magnesium silicon nitride (No. 156)
functional: DFT (PBEsol)
density: 3.071 g/cm³
mean distance to the nearest neighbour: 1.785 Å
lattice constant a: 3.086 Å
lattice constant c: 5.272 Å
mean distance from Mg to its 4 nearest neighbours: 2.004 Å
lab value: MgSiN2 (Pna21): density 3140 kg/m³ (ceramic, 300 K)

In3GaTe2SeS (No. 156), (2,2) superlattice
functional: DFT-LDA
remark: doubtful: it includes the strain energy of another functional's geometry
energy of formation: -0.35 eV per atom

PbGeZn2O4 (P4mm), 1 + 1 superlattice
functional: rev-vdW-DF2
mean electron mass: 0.74 electron masses

2H-tungsten(IV) selenide
functional: GFN1-xTB (tight binding)
mean electron mass: 0.56 electron masses

tungsten(IV) telluride, 2D form
functional: rev-vdW-DF2
electron affinity: 3.79 eV

BiSbSTe2, 2D form
functional: RPBE+D3
energy of formation: -0.21 eV per atom

SiGe (No. 51), (1,1) superlattice
functional: DFT (PBEsol)
mean distance from Si to its 4 nearest neighbours: 2.380 Å

wurtzite InP (P63mc)
functional: DFT (PBE)
mean electron mass: 0.04 electron masses
lab value: InP (P63mc): electron mass 0.078 m_e (nanostructure, along c, magneto-photoluminescence up to 29 T)

tungsten(IV) sulfide, 2D form, bilayer, 180° twist, S on top of S
functional: MACE-MPA-0+D3(BJ) (machine-learned potential)
binding energy of the two layers: 0.333 J/m²

Na6BiP (No. 164), (2,2) superlattice
functional: DFT (PBEsol)
energy of formation: -0.33 eV per atom

KLaRu2O6 (No. 123)
functional: HSE06 hybrid DFT
remark: doubtful
largest spin moment on one atom: 1.399 μB

TiVO4 (No. 30)
functional: WC
remark: doubtful: it includes the strain energy of another functional's geometry
energy of formation: -2.74 eV per atom

gallium monophosphide
functional: GFN1-xTB (tight binding)
shear modulus (Hill average): 39.30 GPa
Young's modulus (Hill average): 99.01 GPa
elastic constant C11: 105.3 GPa
elastic constant C12: 50.27 GPa
elastic constant C44: 49.90 GPa
Poisson's ratio (Hill average): 0.260
lab value: shear modulus 56.5 GPa, Young's modulus 140 GPa, C11 140.5 GPa (cubic), C12 62.5 GPa (cubic, single crystal), C44 70.47 GPa (zincblende, single crystal, 300 K, n-type, 1-8e16 cm-3), Poisson's ratio 0.31 (single crystal)

InS, sheet
functional: PBE+rVV10L
ionization potential: 6.41 eV

dibismuth triselenide, 2D form
functional: PBE+D3(BJ)
computed band gap: 0.93 eV

HfScN2 (No. 123), (3,3) superlattice
functional: DFT-LDA
density of states within about 0.4 eV of the Fermi level: 0.194 states/eV per atom